Computed values

In experiments on ZnB2O4 (phase not stated), the density is 4.2 g/cm³ (single crystal). With r2SCAN+rVV10, we obtain for ZnB2O4 (R-3) a volumetric mass density of 4.28 g/cm3, an E_hull (compound itself excluded from the hull) of 76 meV per atom and a cohesive energy Ec of 5.98 eV/atom.
With DD-RSH-CAM with spin-orbit coupling, we obtain for Cd4TeSeS2 (I-42m) a calculated Eg of 1.87 eV.
With r²SCAN, we obtain for Sc2HfO5 (P-1) a magnetic moment of 0.00 μ_B/atom.
With r²SCAN, we obtain for the C16 Zr₂Ni (0 0 1) surface (I4/mcm, #140) (spin polarisation off) a γ_surf of 1.97 J/m².
Calculations on HgAlSiAs3 (C222) with r2SCAN+rVV10 yield an atomic volume of 23.4 Å^3/atom.
With r²SCAN, we obtain for GaB₆ (gallium boride) (P3̄m1, #164) an E_form of 0.33 eV/atom.
When YVO4 (I41/amd) is measured, the band gap is 3.7 eV (phosphor host, Eu activated). Calculations on zircon-type yttrium orthovanadate with HSE yield a calculated Eg of 4.59 eV.
With HSE, we obtain for ScTa2O5N (P21/c) an atomic volume of 10.7 Å^3/atom.
Calculations on BaHfW₂O₆ (barium hafnium tungsten oxide) (Amm2, #38) with r²SCAN yield an E_form of -2.65 eV/atom.
With r²SCAN, we obtain for In₆MoO₁₂ (indium molybdenum oxide) (R3̄, #148) a bulk modulus B of 172 GPa.
With r²SCAN, we obtain for intermetallic TaPd₄PtAu₄ (Cmmm, #65) a magnetic moment of 0.00 μ_B/atom.
With r²SCAN, we obtain for Co₃Ni₈IrSb₁₂ (cobalt nickel iridium antimonide) (P3̄1m, #162) (remark: the magnetic order is undecided) a magnetic moment of 0.00 μ_B/atom.
With G₀W₀@r2SCAN (with r2SCAN's spin-orbit coupling added), we obtain for Rb₂SnTe₅ (rubidium tin telluride) (I4/mcm, #140) a minimum vertical band gap from one-shot GW with spin-orbit coupling of 1.16 eV and a calculated difference between the direct and fundamental band gaps (G0W0+SOC) of 0.02 eV.
With r2SCAN+rVV10, we obtain for anti-Ruddlesden-Popper Sr4P2O (I4/mmm) an E_form of -1.81 eV/atom.
With r²SCAN, we obtain for Ti3Fe5Ge2 (R-3m) a shear modulus μ of 145 GPa and a Young's modulus of 358 GPa.
Calculations on Cs₂AgLaCl₆ (cesium silver lanthanum chloride) (Fm3̄m, #225) with r2SCAN+rVV10 yield a magnetic moment of 0.00 μ_B/atom.
Calculations on ScWN (scandium tungsten nitride) (P4/nmm, #129) with r²SCAN yield a shear modulus μ of 133 GPa and a Young's modulus of 336 GPa.
With r²SCAN, we obtain for the (0001) surface of Ta4Au4C3 (R-3m) a γ_surf of 1.00 J/m².
Calculations on intermetallic Co₃NiIr₂ (C2/m, #12) with r²SCAN yield an E_form of 0.01 eV/atom.
With RPBE, we obtain for the intermetallic YPd₄Cu₆Au₂ (1 0 0) surface (Cm, #8) a RPBE-calculated oxygen adsorption energy ΔE_O* of 0.31 eV, a CO adsorption energy (RPBE) of -1.10 eV and a RPBE adsorption energy difference ΔE_O − ΔE_CO of 1.40 eV.
Calculations on the zinc silicate phase II (1 1 0) surface (atoms: as cut) with r2SCAN+rVV10 yield a semi-local DFT ionization potential (IP) of 8.54 eV and an electron affinity (semilocal DFT) of 5.15 eV.
In experiments on CdSe (P63mc), the volume is 28.05 Å³/atom (diffraction). Calculations on zinc-blende CdSe (F-43m) with r²SCAN yield an atomic volume of 28.8 Å^3/atom.
With r2SCAN+U, we obtain for MnV₂O₇ (manganese vanadium oxide) (Cc, #9) (remark: the magnetic order is undecided) a maximum local moment m_max of 2.49 Bohr magnetons, a spontaneous magnetization of 0.00 T and an E(lowest non-FM order) − E(FM) of -7 meV per magnetic atom.
Calculations on Sc2NiGe6 (Cmce) with BEEF-vdW yield a magnetic moment of 0.00 μ_B/atom.